According to r2SCAN meta-GGA, Ca₃BiO₆ (R3̄) has a crystal density of 4.66 g/cm^3, an E_compound − E_competing phases of 86 meV atom⁻¹, an E_coh of 4.81 eV/atom and a total DOS at the Fermi energy of 0.67 per eV per atom. According to DD-r2SCANH with spin-orbit coupling, wurtzite-derived magnesium germanium nitride has a computed band gap of 5.0 eV. Measurements on MgGeN2 (Pna21) find a band gap of 4.28 eV (film, optical transmittance). At the r2SCAN meta-GGA level, the (151) facet of TiWB (Cmcm) shows a surface formation energy of 3.4 J/m². At the r2SCAN+rVV10 level, the (121) facet of Cu₂SiSeS₂ (Imm2) (remark: may be polar) shows a surface formation energy of 0.6 J/m². At the HSE06 hybrid DFT level, NdAgOS (P4/nmm) shows a V/N of 18 Å³ per atom. According to r2SCAN meta-GGA, the (210) facet of ordered Sr₀.₅Ca₀.₅TiO₃ (Pmc2₁) has a surface formation energy of 1.2 J/m². At the r2SCAN meta-GGA level, Nb₂B (I4/mcm) shows a current spin polarization (I_maj − I_min)/(I_maj + I_min) of 0.00 %, a minimum plasma frequency over all directions of 4.10 eV, a plasma frequency maximized over polarization directions of 5.27 eV, a ρλ product of 11.5 10⁻¹⁶ Ω m², a ρ × λ (best axis) of 8.2 10⁻¹⁶ Ω m² and a (ρλ)_max (worst axis) of 14.3 10⁻¹⁶ Ω m². According to r2SCAN+rVV10, Cu(NH₃)₂(C₂N₃)₂ (P2₁/c) (remark: the magnetic order is undecided) has a magnetic moment per atom of 0.1 μ_B/atom. According to r2SCAN+rVV10, KInTe2 (I-42d) has a computed Kane energy at the minimum direct band gap of 1.71 eV. According to r2SCAN+rVV10, In₂F₃ (P2₁/c) has a crystal density of 5.07 g/cm^3, an E_compound − E_competing phases of 63 meV atom⁻¹ and an E_coh of 3.80 eV/atom. According to r2SCAN meta-GGA, ferroelectric lithium tantalate (R3c) has a magnetic moment per atom of 0.0 μ_B/atom. At the r2SCAN, with independent particles level, Fe₃Co (P4/mmm) shows a film extinction coefficient at 248 nm of 2.65 and a film n at 248 nm of 1.13. According to r2SCAN+U, MgGaTi(PO4)3 (R3c) has a lattice thermal conductivity along the a axis at room temperature from the Boltzmann transport equation with r2SCAN+U of 3.42 W/m·K, a b-axis κ_L at room temperature from the phonon BTE with r2SCAN+U of 3.42 W/m·K, a κ_ph ∥ c (300 K, BTE, r2SCAN with Hubbard U) of 3.23 W/m·K, a lattice thermal conductivity along the most conductive direction at room temperature (BTE, r2SCAN+U) of 3.42 W/m·K, a phonon mean free path at 50% cumulative lattice thermal conductivity at room temperature (BTE, r2SCAN+U) of 27.9 nm and an average κ_L at room temperature without isotope scattering (r2SCAN+U, phonon BTE) of 3.36 W/m·K. At the r2SCAN meta-GGA level, LaNi₂Si (R3̄m) shows a heat of formation of -0.7 eV/atom. According to r2SCAN meta-GGA, BaCu₂Ga (R3̄m) has a V/N of 22 Å³ per atom. According to r2SCAN meta-GGA, the (112̄4) facet of BiGaTeO₆ (P3̄1c) has a surface formation energy of 0.9 J/m².